Simulation summary

- InAgZn2Te4 [No. 121]: DFT (PBEsol) softest optical mode frequency at q = 0 (negative if unstable) 41.30 cm^-1, isotropic average of the lattice thermal conductivity tensor at 300 K 4.757 W/m-K, lattice thermal conductivity κ_⊥ (normal to c) at 300 K 4.820 W/m-K, lattice thermal conductivity κ_L along c at 300 K 4.630 W/m-K, orientation-averaged phonon thermal conductivity at 300 K for isotopically pure material 4.803 W/m-K
- ordered Ba2Sb0.25P0.75 [No. 38]: DFT-LDA theoretical E_gap 0.00 eV
- TiS3 [Cmcm]: HSE06+D3(BJ) theoretical E_gap 1.07 eV; vs experiment: TiS3 (P21/m): band gap = 1.3 eV
- InAl2Ag3Zr6 [No. 65]: PET-MAD-S 1.6 (machine-learned potential) shear sound speed (polycrystalline) 2.229 km s⁻¹, elastic-constant Debye temperature T_D 275.1 K
- CdHg3ZnSe5 [Imm2]: PET-OMAD-S (machine-learned potential) (remark: without LO-TO splitting) highest phonon wavenumber at q = 0 (without LO–TO splitting) 201 cm^-1
- Au2NaKTe2 [No. 38]: MACE-MPA-0+D3(BJ) (machine-learned potential) (remark: doubtful: it relaxed to a cell whose proportions differ from the given one's by over 8%) cell volume per atom 30.6 Å^3/atom
- Si2CSn [No. 42], biaxial ε_∥ = -1.5%, (010) plane: DFT (r2SCAN) strain energy E_s 6.023 meV/atom, mean in-plane stress σ_∥ (positive = tensile) -3.526 GPa
- AlSnSe [No. 129]: DFT (r2SCAN) (remark: doubtful: it relaxed to a cell whose proportions differ from the given one's by over 8%) enthalpy of formation 0.05 eV per atom
- SnCdPAs [No. 24]: LAK average electron effective mass 0.06 m0
- CuTaZrHf [No. 139]: r²SCAN+SOC theoretical E_gap 0.00 eV
- Mg2AgZn2Hg [C2/m], +2.25% biaxial strain in the (001) plane: DFT (PBEsol) (remark: without LO-TO splitting) highest phonon wavenumber at q = 0 (without LO–TO splitting) 239 cm^-1
- NbTaIn2O8 [No. 3]: DFT (r2SCAN) cell volume per atom 12.1 Å^3/atom
- α-MgH2 [No. 136], external pressure of 3 GPa: DFT (PBEsol) K_0 63 GPa; vs experiment: MgH2 (TiO2 type, P42/mnm) at ambient pressure: bulk modulus = 45 GPa
- Sc3RbK2Te6 [No. 8]: DFT (PBEsol) shear sound speed (polycrystalline) 2.019 km s⁻¹, elastic-constant Debye temperature T_D 210.5 K
- Ir [I4/mmm]: GFN1-xTB (tight binding) cell volume per atom 15.5 Å^3/atom; vs experiment: Ir (Fm-3m): volume = 14.15 Å³/atom (diffraction)
- Co4Ni3Ge2 [No. 164]: PET-OMat-S (machine-learned potential) K_0 183 GPa